Calculated properties

1. (130)-oriented Li3Sr2Sn5 surface [Ibam, No. 72]: r²SCAN surface energy per unit area 0.54 J m-2
2. Y7In3N2 [Cmmm, No. 65]: r²SCAN bulk modulus 77 GPa
3. TiTa2B2 [P4/mbm, No. 127]: r²SCAN ρ_calc 11.79 g/cc, energy relative to the most stable decomposition products 2 meV atom⁻¹, E_coh per atom 7.33 eV/atom, density of states at the Fermi level 0.58 per eV per atom
4. Ge5Te6 [C2, No. 5]: r²SCAN bulk modulus 22 GPa
5. Mg2Ni3Si [R-3m, No. 166]: r²SCAN+rVV10 magnetization M 0.00 μB/atom
6. ordered Hf0.5Ti0.5N [R-3m, No. 166], dilute Cd dopant: r²SCAN ΔH_sol(Cd on Hf site) 2.67 eV, enthalpy of solution of Cd substituting for Hf at the solubility limit 2.67 eV, misfit volume of substitutional cadmium on the hafnium sublattice 2.3 Å³
7. W2O2(PO4)(P2O7) [P2_1/c, No. 14]: r²SCAN+U ΔHf -2.30 eV/atom
8. iridium disulfide (IrS2) [Pnma, No. 62]: r²SCAN theoretical energy band gap 0.61 eV [observed: band gap 0.9 eV (powder, 300 K, optical absorption)]